Simulation summary

At the r2SCAN meta-GGA level, PrBiO3 (Pnma) shows a formation energy of -2.39 eV/atom.
At the DFT (PBE) level, orthorhombic KTe3 (Cmcm, no. 63) shows a formation energy of -0.40 eV/atom.
At the r2SCAN meta-GGA level, anti-CdI2-type Ag2F shows a density of 8.77 g/cm³, an energy above competing phases of -48 meV/atom, a cohesive energy of 3.05 eV/atom and a states at Fermi level of 0.11 per eV per atom. As measured, it has a density of 8.6 g/cm³ (hexagonal).
According to r2SCAN+rVV10, TlSe-type TlInS2 has a formation energy of -0.69 eV/atom.
At the r2SCAN+rVV10 level, tetragonal Pb2ThO4 (I4/mmm, no. 139) (remark: without LO-TO splitting) shows a highest zone-center phonon of 537 cm-1.
According to G0W0@r2SCAN, cubic Rb4Au3Br (Im-3m, no. 229) (start: r²SCAN) has a least direct gap by G0W0 from r2SCAN of 2.76 eV and an excess of the least direct gap over the band gap by G0W0 from r2SCAN of 0.00 eV.
At the r2SCAN+rVV10 level, hexagonal SnNbS2 (P63/mmc, no. 194) shows a volume of 20.9 Å³/atom. When it is measured, the volume is 20.78 Å³/atom (diffraction).
According to r2SCAN meta-GGA, Ta3CN (P63mc) has a formation energy of -0.85 eV/atom.
At the r2SCAN meta-GGA level, tetragonal HoCuPF (P4/nmm, no. 129) (species: O2) shows an energy given off on taking up O2 of 9.21 eV per molecule and a mass that the first step takes up as O2 of 1.4 %.
At the r2SCAN+rVV10 level, orthorhombic NaAuSe (Cmcm, no. 63) shows a volume of 23.9 Å³/atom.
According to r2SCAN+rVV10, tetragonal KLi2Ru2P2 (I4/mmm, no. 139) has a highest vibration at Γ, without the longitudinal shift of 354 cm⁻¹, a lowest optical vibration of 43 cm⁻¹ and a frequency of K in step with its own copies of 75 cm⁻¹.
At the r2SCAN meta-GGA level, orthorhombic Cs2BrClF2 (Cmcm, no. 63) shows a magnetic moment of 0.00 μB/atom.
At the r2SCAN meta-GGA level, cubic Ti2MoRh (Fm-3m, no. 225) shows a magnetic moment of 0.00 μB/atom.
At the r2SCAN+rVV10 level, MgSn(BO3)2 (R-3) shows a formation energy of -2.57 eV/atom.
At the DFT (PBEsol) level, cubic PdAuCd2 (Fm-3m, no. 225) shows a volume of 17.3 Å³/atom.
At the r2SCAN meta-GGA level, monoclinic Cs2BiReO6 (C2/c, no. 15) shows an electronic permittivity of 2.81, a lowest optical vibration at Γ of 21 cm⁻¹ and a highest vibration at Γ, with the longitudinal shift of 994 cm⁻¹.
At the r2SCAN meta-GGA level, rhombohedral Li5S2Cl (R3m, no. 160) shows a volume of 16.8 Å³/atom.
According to r2SCAN+rVV10, monoclinic CdTaVO6 (Cm, no. 8) has a lowest optical vibration of 44 cm⁻¹, a highest vibration at Γ, with the longitudinal shift of 930 cm⁻¹, a total width of the hyperbolic ranges of 657 cm⁻¹ and a lowest polar vibration of 44 cm⁻¹.
At the HSE06 hybrid DFT level, monoclinic Bi(TeO3)F (P21/m, no. 11) shows a theoretical band gap of 4.43 eV.
At the rev-vdW-DF2 level, orthorhombic Sr2PtN (Cmcm, no. 63) shows a volume of 22.7 Å³/atom.
According to r2SCAN+rVV10, rhombohedral CaAu3P2 (R-3m, no. 166) has a magnetic moment of 0.00 μB/atom.
At the r2SCAN meta-GGA level, monoclinic NaAu3Ga5 (C2, no. 5) shows a volume of 21.5 Å³/atom.
At the the Bethe-Salpeter equation (on r2SCAN's bands) level, L-SbOF shows a binding energy of the lowest singlet exciton by the Bethe-Salpeter equation of 0.505 eV and a height of the lowest singlet exciton above the lowest triplet of 582.6 meV.
At the an independent-particle absorption spectrum (r2SCAN+rVV10, shifted to HSE06's gap) level, monoclinic NbOBrCl (C2, no. 5) (gap: HSE06, wavelength: 589, thickness: 500) shows a theoretical height of the onset of absorption above the band gap of 0.27 eV, an absorption coefficient at 589 nm of 1.20 per μm, a limiting solar efficiency of a film 500 nm thick of 12.7 %, a refractive index at 589 nm of 2.53 and a birefringence at 589 nm of 0.688.